Crystal & Symmetry & Case & Functional & Result & measured \\
\hline
DyNiSi & Pnma, orthorhombic & - & phonons alone in r²SCAN, at 300 K & mean free path of conduction electrons at room temperature with the r2SCAN meta-GGA 3.8 nm & - \\
GaP & Pnnm, orthorhombic & temperature: 300, bands: hse06, carriers: holes, doping: 19 & AMSET (r²SCAN's bands fitted to HSE06's, with spin-orbit coupling) & AMSET thermopower at room temperature for 10¹⁹ cm⁻³ hole doping 262 μV K⁻¹; AMSET-calculated p-type power factor maximized over carrier concentration at room temperature 14.5 μW/(cm K²); maximum p-type power factor along the best axis at room temperature from AMSET 19.2 μW/(cm K²); best-to-worst-axis S²σ ratio at room temperature from AMSET, at the hole concentration that maximises the best-axis S²σ 3.1; maximum p-type thermoelectric figure of merit at room temperature (assumed κL) 0.33 & - \\
Mg3MoB8 & P6/mmm, hexagonal & - & r²SCAN with the coupling to phonons & linear specific heat coefficient at the r2SCAN level 9.56 mJ/(mol K²) & - \\
Li2Mn3Co3NiGe3 & Imm2, orthorhombic & - & r2SCAN & compression modulus 127 GPa & - \\
Nb4As3Se & P-6m2, hexagonal & spin-orbit: if heavy & phonons alone in r²SCAN, at 300 K & phonon-limited electrical resistivity at room temperature (r2SCAN, including any spin-orbit correction) 24.59 μΩ-cm; conduction-electron mean free path at room temperature calculated with r2SCAN plus any correction for spin-orbit interaction 10.4 nm & - \\
hexagonal YAlO3 & P63/mmc & - & r2SCAN & computed minimum vertical gap between the valence and conduction bands 4.70 eV & - \\
CuSiSe & P-3m1, trigonal & - & r²SCAN+rVV10 & volumetric mass density 4.79 g cm⁻³; energy above the convex hull of competing phases 192 meV/atom; atomization energy per atom 3.98 eV/atom; N(EF) 0.15 per eV per atom & - \\
ZrNb2C3 (10-10) surface & P6_3/mmc, hexagonal & - & r2SCAN & surface formation energy 2.05 J/m² & - \\
Ac3ThBi4 & Cmmm & - & r2SCAN & ΔHf -1.16 eV/atom & - \\
hexagonal VSi2 & - & - & r2SCAN & ΔHf -0.47 eV/atom & formation enthalpy = -112.4 kJ/mol (powder, high-temperature calorimetry) \\
Zr3AsS5 & C2/m, monoclinic & - & r²SCAN+rVV10 & ΔHf -1.56 eV/atom & - \\
Ta4W3Sn (211) surface & Im-3m, cubic & - & r²SCAN+rVV10 & surface formation energy 3.16 J/m² & - \\
CaO2 & I4/mmm, tetragonal & - & r²SCANh & optical permittivity ε_opt 3.07; min ω_opt(Γ) -59 cm-1; highest Γ-point phonon frequency including LO–TO splitting 954 cm-1 & - \\
La3Cu3BiSb3 & C2 & - & AMSET without the carriers' screening of phonons (r²SCAN's bands fitted to HSE06's, with spin-orbit coupling) & POP share of the total hole scattering rate at 900 K (pure crystal) 95 %; best-to-worst-axis S²σ ratio at 900 K from AMSET, at the hole concentration that maximises the best-axis S²σ 1.1; maximum p-type power factor along the best axis at 900 K from AMSET 64.2 μW/(cm K²); AMSET-predicted p-type electrical conductivity at a carrier density of 10¹⁹ cm⁻³ and T = 900 K 222 S/cm; μh (p = 10¹⁹ cm⁻³, 900 K, AMSET) 42 cm² V⁻¹ s⁻¹ & - \\
Li5Al3B2Te10 & I-4, tetragonal & - & B3LYP & ΔHf -0.71 eV/atom & - \\
V2Mo3O14 & P1, triclinic & - & r²SCAN+U & V/N 13.2 A^3/atom & - \\
rhombohedral Al4C3 & - & - & HSE06+D3 & computed minimum vertical gap between the valence and conduction bands 2.90 eV; volumetric mass density 3.07 g cm⁻³; energy above the convex hull of competing phases -197 meV/atom & density = 2.95 g/cm³ (D71) \\
IrSiS & P21/c & - & r²SCAN+rVV10 & compression modulus 187 GPa & - \\
Ti3W3Fe2Co2Ni2Ge6 & P-4m2, tetragonal & temperature: 300 & Boltzmann equation in PET-MAD, on a structure that the potential relaxed and DFT didn't & mean lattice thermal conductivity κL at room temperature (BTE, machine learning potential) 11.52 W/(m·K); lattice thermal conductivity along the most conductive direction at room temperature from the Boltzmann transport equation with a machine-learned potential 13.49 W/(m·K); lattice thermal conductivity along the least conductive direction at room temperature (BTE, machine-learned potential) 7.57 W/(m·K); ratio of κL along the most conductive direction to that along the least conductive at room temperature (Boltzmann transport, ML interatomic potential) 1.78; orientation-averaged phonon thermal conductivity at room temperature excluding phonon-isotope scattering (BTE with MLIP force constants) 11.99 W/(m·K); mean frequency-normalised phonon linewidth at room temperature from MLIP-based Boltzmann transport 0.51 % & - \\
low-temperature argyrodite Cu8GeS6 & - & - & HSE06 & computed E_gap 1.80 eV & - \\
ZnBe2Se3 & Imm2, orthorhombic & - & r²SCAN+rVV10 & ΔHf -0.89 eV/atom & - \\
Mg2BiN & P6_3/mmc, hexagonal & - & r2SCAN & signed spin polarisation of the current (majority +, minority −) 0.00 %; smallest unscreened plasma frequency for any polarisation direction 0.22 eV; max. eigenvalue of the ωp tensor 7.69 eV; resistivity scaling figure of merit ρ0 × λ 21.5 10⁻¹⁶ Ω m²; ρλ figure of merit along the optimum axis 14.4 10⁻¹⁶ Ω m²; root mean square Fermi velocity 17.23 10⁵ m/s & - \\
Cu2Be13Te14 & P222_1, orthorhombic & - & Boltzmann equation in r²SCAN+rVV10 & mean phonon Γ/ω (r2SCAN+vdW, 300 K) 3.5 %; average lattice thermal conductivity at room temperature from the Boltzmann transport equation with r2SCAN 2.97 W/(m·K) & - \\
wurtz-kesterite Ag2ZnSiS4 & - & - & r2SCAN & volumetric mass density 4.36 g cm⁻³; energy above the convex hull of competing phases -15 meV/atom; atomization energy per atom 3.58 eV/atom & density = 4.366 g/cm³ (monoclinic, calculated from X-ray cell) \\
ScPdHg2 & Fm-3m & - & r2SCAN & volumetric mass density 12.15 g cm⁻³; energy above the convex hull of competing phases 88 meV/atom; atomization energy per atom 2.72 eV/atom; N(EF) 0.58 per eV per atom & - \\
Ta3W2B12 & R-3m, rhombohedral & - & r2SCAN & modulus of rigidity 196 GPa; elastic modulus 487 GPa & - \\
Na4Ag3Al10Si4 & I4/mmm & spin-orbit: if heavy & phonons alone in r²SCAN, at 300 K & phonon-limited electrical resistivity at room temperature (r2SCAN, including any spin-orbit correction) 26.30 μΩ-cm; conduction-electron mean free path at room temperature calculated with r2SCAN plus any correction for spin-orbit interaction 15.2 nm & - \\
Ag6Cd3Sb4Se9S3 & R3, rhombohedral & - & r²SCANh & computed minimum vertical gap between the valence and conduction bands 1.56 eV; computed energy gap including spin-orbit interaction 1.52 eV; volumetric mass density 5.49 g cm⁻³; energy above the convex hull of competing phases 27 meV/atom & - \\
Cs2Ni2W3O12 & P2_13, cubic & - & r²SCAN+U & volumetric mass density 5.90 g cm⁻³; energy above the convex hull of competing phases 31 meV/atom & - \\
La3MoC3 & P63/m & - & r2SCAN & compression modulus 79 GPa & - \\
NaSrI3 & R3c, rhombohedral & temperature: 300 & Boltzmann equation in PET-MAD, on a structure that the potential relaxed and DFT didn't & mean frequency-normalised phonon linewidth at room temperature from MLIP-based Boltzmann transport 6.00 % & - \\
In7Si2O8 (111) surface & Fm-3m, cubic & - & PBEsol & E_vac − EF 4.33 eV & - \\